Computed values

Ga₅AlTe₃Se₃, 2D sheet by HSEsol (remark: doubtful) => EA 3.67 eV
triclinic PbC₂O₄ (lead oxalate) (P-1), 2D sheet, 2-layer stack by r2SCAN+rVV10 => EA 2.73 eV
HfSiO4 (I41/amd), (110) surface, 4.7 Å film by r2SCAN+D3(BJ)-ATM => EA 3.59 eV
Rh2O3(II)-type indium oxide, (010) surface, d_slab = 5.5 Å by PBE0@PBE => EA 5.24 eV [experimental value: In2O3 (Ia-3): electron affinity = 4.5 eV]
monoclinic gallium oxide, (100) surface, d_slab = 6.0 Å by r2SCAN meta-GGA => EA 4.50 eV [experimental value: electron affinity = 4 eV (single crystal, (100) face, photoemission spectroscopy)]
zincblende Si₀.₅Ge₀.₅, (110) surface, 11.9 Å film with H-terminated surfaces by HSEsol => EA 3.35 eV
trigonal Zr₂HfS₆ (P-3m1), (11-20) surface, d_slab = 7.0 Å by DFT-LDA => EA 5.00 eV
H2CdO2 (P-3m1), sheet, 3 layers by DFT-LDA => EA 2.47 eV
orthorhombic NaKTe (Pnma), (001) surface, d_slab = 14.1 Å by HSE06@PBE => EA 1.57 eV
SrCuO2 (Cmcm), (001) surface, 4.0 Å film by DFT (PBEsol) => EA 3.92 eV
GaAs (gallium arsenide), (110) surface, d_slab = 10.2 Å by optB88-vdW => EA 4.27 eV [experimental value: electron affinity = 4.07 eV (single crystal, (110) face, photoelectric threshold minus gap)]
rhombohedral CsBiF₆ (cesium hexafluorobismuthate) (R-3), (11-20) surface, d_slab = 4.1 Å by DFT (PBE) => EA 6.19 eV
tetragonal Li₃Cl₂I (I4/mmm), (110) surface, d_slab = 8.2 Å by r2SCAN meta-GGA (remark: doubtful) => EA 1.07 eV
rhombohedral ordered InP₀.₅Sb₀.₅ (R3m), (11-20) surface, d_slab = 8.8 Å by DFT (PBEsol) => EA 3.95 eV
monoclinic MoSeTe (Cm), 2D sheet, 2-layer stack by DFT-LDA (remark: doubtful) => EA 3.73 eV
trigonal AlGaBAs₃ (P3m1), (11-20) surface, d_slab = 9.6 Å by DFT (PBE) => EA 4.32 eV
orthorhombic ordered Sn₀.₅Ge₀.₅O₂ (Cmmm), (100) surface, d_slab = 12.9 Å by TPSS => EA 7.10 eV
wurtzite gallium phosphide (P6₃mc), (10-10) surface, d_slab = 10.0 Å by HSE06@PBE => EA 3.52 eV [experimental value: GaP (F-43m): electron affinity = 3.7 eV]
CuPt-ordered In₀.₅Ga₀.₅Sb, (11-20) surface, d_slab = 4.5 Å by PBE+D4 => EA 3.70 eV
FeNiB2 (P21/m), (010) surface, 7.5 Å film by DFT (PBEsol) (remark: doubtful) => EA 5.29 eV
zincblende beryllium sulfide, (110) surface, d_slab = 15.5 Å by r2SCAN meta-GGA => EA 3.45 eV
orthorhombic ordered Hg₀.₅Zn₀.₅O (Cmmm), (110) surface, d_slab = 18.3 Å by DFT (PBE) => EA 5.68 eV
monoclinic ordered Hf₀.₅Zr₀.₅S₂ (C2/m), 2D sheet, 2-layer stack by r2SCAN+D3(BJ) => EA 5.25 eV
orthorhombic CdSbS₂Cl (Pnma), (001) surface, d_slab = 19.2 Å by DFT (PBE) => EA 4.51 eV
AlN (aluminum nitride), (10-10) surface, d_slab = 10.8 Å by DFT-LDA => EA 3.17 eV [experimental value: AlN (P63mc): electron affinity = 1.9 eV]
orthorhombic NaBiS₂ (sodium bismuth sulfide) (Fdd2), (010) surface, d_slab = 5.8 Å by HSE06@PBE => EA 3.71 eV
rhombohedral Mg₂AsCl (R3m), (11-20) surface, d_slab = 6.5 Å by RPBE => EA 3.84 eV
Mg2CdO3 (P-3m1), (10-10) surface, 5.4 Å film by DFT (PBE) => EA 2.70 eV
rhombohedral VGaC₂ (R3m), (11-20) surface, d_slab = 6.6 Å by DFT-LDA => EA 4.16 eV
orthorhombic SnTiO₄ (Cmmm), (010) surface, d_slab = 13.4 Å by r2SCAN meta-GGA => EA 5.46 eV
CaCl₂ (calcium chloride), (001)-oriented slab, thickness ≈ 10 Å by DFT (PBEsol) => EA 1.72 eV
monoclinic Sn₂GeZnO₄ (Pm), 2D sheet, 2-layer stack by vdW-DF-cx (remark: doubtful) => EA 2.85 eV